DFT results

crystal & space group & theory & compression modulus [GPa] & experimental value \\
\hline
CaZn$_4$Pd & Cmmm & PET-OMat-S (machine-learned potential) & 72 & - \\
Zn4S3Te & Amm2 & Stillinger-Weber (force field) & 88 & - \\
Na2LiAlF6 & Fm-3m & SevenNet-0 (machine-learned potential) & 54 & - \\
Cd$_2$Hg$_3$Se$_2$Te$_3$ & Imm2 & GGA-PBEsol & 45 & - \\
Cs$_4$SnGeICl$_{11}$ & Cm & PET-OMAD-S (machine-learned potential) & 11 & - \\
Cu4Br3Cl & P-43m & GGA-PBEsol & 56 & - \\
TaMoN2 & Pmm2 & PET-OMAD-S (machine-learned potential) & 330 & - \\
HfTiSi4 & P2/c & SevenNet-0 (machine-learned potential) & 137 & - \\
ZnSiO$_3$ & R32 & MACE-MPA-0 (machine-learned potential) & 205 & ZnSiO3 (high-pressure P21/c clinopyroxene): bulk modulus = 68 GPa (K0 of high-pressure phase) \\
Cs2H2SeSO8 & Pc & SevenNet-0 (machine-learned potential) & 13 & - \\
Y2ScNbO7 & Cm & GGA-PBE & 109 & - \\
GeTiO4 & Pmmm & GGA-PBEsol & 226 & - \\
Co$_3$V$_2$Si$_4$ & P-3m1 & PET-OMat-S (machine-learned potential) & 158 & - \\
MgHg$_3$S$_4$ & P3m1 & GGA-PBEsol & 59 & - \\
TaMnGe$_4$ & C2/m & PET-OMat-S (machine-learned potential) & 100 & - \\
Ta$_3$WC$_4$ & Pm-3m & r²SCAN & 349 & - \\
In2Ga4AsN5 & Cm & PET-OMat-S (machine-learned potential) & 117 & - \\
Cd$_2$SiGeAs$_4$ & I-4 & GGA-PBE & 55 & - \\
cubic perovskite CaTiO$_3$ & - & GGA-PBE & 175 & CaTiO3 (Pnma): bulk modulus = 171 GPa (high-pressure diffraction) \\
zinc-blende CdTe & F-43m & SevenNet-l3i5 (machine-learned potential) & 36 & bulk modulus = 42 GPa (zincblende) \\
α-Ca & - & SevenNet-l3i5 (machine-learned potential) & 15 & bulk modulus = 17.5 GPa (298 K) \\
CdSnO3 & C2/m & GGA-PBE & 64 & CdSnO3 (phase not stated): bulk modulus = 185 GPa \\
Hf$_4$Zr$_3$IrSi$_8$ & Pm & PET-OMat-S (machine-learned potential) & 149 & - \\
TiSnS$_2$Se$_2$ & Pm & PBE+D3(BJ) & 33 & - \\